With r2SCAN, we obtain for L12 FePt$_{3}$ a volume of 14.7 Å³/atom. Measurements on it find a volume of 14.42 Å³/atom (diffraction).

Calculations on cubanite (CuFe2S3) (Pnma) with r2SCAN yield a volume of 18.4 Å³/atom. Experimentally, it has a volume of 18.58 Å³/atom (diffraction).

With PBE+D3, we obtain for RbSc(SeO3)2 (P63mc) a volume of 16.8 Å³/atom. In experiments on it, the volume is 16.57 Å³/atom (298 K, diffraction).

With revPBE, we obtain for Sm4GaSbS9 (Aea2) a volume of 24.0 Å³/atom. Measurements on it find a volume of 22.52 Å³/atom (293 K, diffraction).

Calculations on monoclinic lanthanum magnesium titanate (No. 14) with PBEsol yield a volume of 12.1 Å³/atom. As measured, it has a volume of 12.10 Å³/atom (diffraction).

With r2SCAN, we obtain for orthorhombic silicon diselenide a volume of 30.6 Å³/atom. In the lab, it shows a volume of 28.28 Å³/atom (diffraction).

With r2SCAN, we obtain for half-Heusler ZrCoSb (F-43m) a volume of 18.6 Å³/atom.

Calculations on cubic trinickel tetrasulfide (No. 227) with PBE yield a volume of 15.1 Å³/atom. In the lab, it shows a volume of 15.10 Å³/atom (diffraction).